formula & symmetry & theory & remark & result & observed \\
\hline
YCd2SbO6 & R3 & r2SCAN & - & volume 13.2 Å³/atom & - \\
rhombohedral SnGe4Te5 & R3m, rhombohedral & r2SCAN+rVV10 & - & formation energy -0.08 eV/atom & - \\
ScO(OH) & Cmc21 & r2SCAN & - & magnetic moment 0.00 μB/atom & - \\
tetragonal NaAlSiO4 & I-4, tetragonal & r2SCAN & - & formation energy -2.95 eV/atom & NaAlSiO4 (phase not stated): formation enthalpy -2094.7 kJ/mol, or -3.1014 eV/atom (298 K) \\
rhombohedral KBiTeS & R3m, rhombohedral & vdW-DF3-opt2 & - & density 5.42 g/cm³; energy above competing phases 14 meV/atom & - \\
orthorhombic Cs2Sn2O3 & Pmmn, orthorhombic & r2SCAN+rVV10 & - & density-of-states mass of the electrons 0.63 mₑ; electron mass in the lightest direction 0.35 mₑ; electron mass in the heaviest direction 0.69 mₑ; electrons' distance to the next band at their edge 0.01 eV; density-of-states mass of the holes 0.32 mₑ; hole mass in the lightest direction 0.32 mₑ & - \\
tetragonal barium chloroiodide (BaICl) & P4/nmm, tetragonal & r2SCAN & - & magnetic moment 0.00 μB/atom & - \\
triclinic Cs2In2(Te4O10)(TeO3)2 & P-1, triclinic & HSE06, of the electrons alone, at long wavelengths & - & birefringence 0.190; refractive index 1.807 & - \\
rhombohedral YGeSbO6 & R3, rhombohedral & a calculation of effective masses (r2SCAN on HSE06's structure, without spin-orbit coupling) & or more & hole mass in the heaviest direction 50 mₑ & - \\
triclinic K2PbH2S3 & P1, triclinic & r2SCAN & - & calculated band gap 2.36 eV & - \\
hexagonal MoBeB & P-6m2, hexagonal & r2SCAN & - & resistivity at 300 K 8.7 μΩ cm & - \\
monoclinic cadmium indium selenide (CdIn2Se4) & P2/m, monoclinic & r2SCAN+rVV10 & - & volume 24.9 Å³/atom & - \\
rhombohedral Cs3P11 & R32, rhombohedral & r2SCAN with independent particles and HSE06's gap, at 589 nm & - & birefringence at 589 nm, if that lies below the direct gap 0.204; refractive index at 589 nm, if that lies below the direct gap 2.46 & - \\
tetragonal Th2PON & I-4m2, tetragonal & HSE06 & - & volume 18.8 Å³/atom & - \\
orthorhombic OsOCl2 & Immm, orthorhombic & r2SCAN & - & formation energy -0.85 eV/atom & - \\
IrSCl & Pmmn & r2SCAN+rVV10 & - & density-of-states mass of the electrons 2.13 mₑ; electron mass in the lightest direction 0.07 mₑ; electron mass in the heaviest direction 15.81 mₑ; electrons' distance to the next band at their edge 0.35 eV; density-of-states mass of the holes 0.46 mₑ; hole mass in the lightest direction 0.06 mₑ & - \\
orthorhombic antiperovskite Ca3SiO & Pnma, orthorhombic & self-consistent phonons (a learned potential corrected by r2SCAN, on DFT's structure as the potential relaxed it when warm) & - & volume at 300 K by SCPH in a potential corrected to r2SCAN 21.04 Å³ per atom; anharmonicity σ at 300 K by SCPH in a potential corrected to r2SCAN 0.23 & volume 20.98 Å³/atom (diffraction) \\
hexagonal strontium zinc oxysulfide (SrZnOS) & P63mc, hexagonal & r2SCAN+rVV10 & - & calculated least direct gap 3.04 eV & - \\
cubic KTeO3 & Fm-3m, cubic & r2SCAN & - & calculated band gap 0.14 eV & - \\
Nb2B & Cmcm & isotropic Eliashberg theory in PBEsol & - & superconducting temperature by isotropic Eliashberg theory 0.6 K & - \\
rhombohedral Sc2NbSb3 & R-3m, rhombohedral & PBE & - & density 6.16 g/cm³; energy above competing phases 110 meV/atom; cohesive energy 4.50 eV/atom; states at Fermi level 0.40 per eV per atom & - \\
orthorhombic SiNI & Pca21, orthorhombic & r2SCAN+rVV10 & - & highest vibration at Γ, without the longitudinal shift 929 cm⁻¹; strongest Raman line between 120 and 400 cm⁻¹ 141 cm⁻¹; scattering efficiency of the strongest Raman line between 120 and 400 cm⁻¹ 976.8 10⁻⁹ per cm and steradian; scattering efficiency of all the Raman lines between 120 and 400 cm⁻¹, longitudinal ones aside 1079.8 10⁻⁹ per cm and steradian; share of the strongest Raman line between 120 and 400 cm⁻¹ in the spectrum's area 77 % & - \\
RuO2 & P42/mnm & r2SCAN, for the best-conducting or the mean polarisation & - & energy of the lowest plasmon for the best-conducting or the mean polarisation 10.51 eV & - \\
α-tin selenide & Pnma, orthorhombic & the Wannier-Mott model (on r2SCAN's masses and permittivity) & - & radius of the exciton by the Wannier-Mott model 71.9 Å; binding energy of the exciton by the Wannier-Mott model 0.007 eV & - \\